[HSE06 hybrid DFT] CaPtH4, (001) film, about 10 Å thick (on the ordered crystal's own axes), with Cl for the outermost H: calculated band-gap energy = 0.00 eV
[HSE06 hybrid DFT] Y6PtZn5 (Cmmm, #65): calculated band-gap energy = 0.00 eV
[HSEsol] YAu4Sn (P4/mmm): calculated band-gap energy = 0.00 eV
[HSE06 hybrid DFT] ScZr2Co, (100) film, about 9 Å thick (on the ordered crystal's own axes), with Ir for the outermost Co: calculated band-gap energy = 0.00 eV
[HSE12s] Ti4Zn2Al3Ga3 (Cm, #8): calculated band-gap energy = 0.00 eV
[DFT-LDA] VWMo2Si8 (Cmm2, #35), (010) slab, 11.7 Å film: calculated band-gap energy = 0.00 eV
[HISS] VMoNi8 (P4/m, #83): calculated band-gap energy = 0.00 eV
[HSEsol] LaY2Ni4Zn2 (C2/m, #12): calculated band-gap energy = 0.00 eV
[DFT-LDA] Mo2GaC MAX phase (P63/mmc): calculated band-gap energy = 0.00 eV; vs experiment: band gap 0 eV (a metal, no gap)
[DFT-LDA] CN (Pnnm, #58), (010) slab, 13.2 Å film: calculated band-gap energy = 0.00 eV
[r2SCAN+D3(BJ)-ATM] Sc5In2Al (I4/mmm, #139), (100) slab, 4.5 Å film: calculated band-gap energy = 0.00 eV
[HSE06 hybrid DFT] La2NiSn4 (Amm2, #38), (010) slab, 9.0 Å film: calculated band-gap energy = 0.00 eV
[r2SCAN+D3(BJ)+SOC] LuH2O2Cl (P21/m, #11), (010) slab, 3.5 Å film: calculated band-gap energy = 5.36 eV
[DFT (PBEsol)] Zr2Ir (I4/mcm), (101) surface, 8.5 Å film: calculated band-gap energy = 0.00 eV; vs experiment: bulk Zr2Ir (I4/mcm): band gap 0 eV (a metal, no gap)
[r2SCAN+rVV10] NdRu2Ge2 (I4/mmm, #139), (100) slab, 4.2 Å film (remark: 4f levels left out): calculated band-gap energy = 0.00 eV
[r2SCAN meta-GGA] La2PdZn (P21/m, #11), (100) slab, 11.1 Å film: calculated band-gap energy = 0.00 eV
[DFT (PBEsol)] K2HgGeSe4 (I-42m, #121), (100) slab, 4.0 Å film: calculated band-gap energy = 1.95 eV
[r2SCAN meta-GGA] GaSb (gallium(III) antimonide) (P42/mnm, #136): calculated band-gap energy = 0.41 eV; vs experiment: GaSb (zincblende, F-43m): band gap 0.81 eV (4 K)
[WC] La3AlO (Pm-3m, #221): calculated band-gap energy = 0.00 eV
[PBE0-1/3] PtSO4 (Cmcm): calculated band-gap energy = 3.18 eV
[GAM] Sr5Ta3SbO15 (P3m1): calculated band-gap energy = 2.78 eV
[HISS+SOC] PoSbBr (P3m1), sheet, 2 layers (remark: doubtful): calculated band-gap energy = 0.18 eV
[DSH] Al3BAs4 (Cm, #8): calculated band-gap energy = 1.58 eV
[HSE06 hybrid DFT] YHfNi2Al4 (Amm2), (010) surface, 8.1 Å film: calculated band-gap energy = 0.00 eV